Calculated properties

## ordered Sn1.5Si0.5C (No. 8)
PBEsol results
cell volume per atom: 18.6 A^3/atom

## fluorite-type PtIn2, under biaxial strain of +2% in the (001) plane
PET-OMat-S (machine-learned potential) results
cell volume per atom: 22.9 A^3/atom
experimental value: unstrained PtIn2 (Fm-3m): volume = 21.48 Å³/atom (diffraction)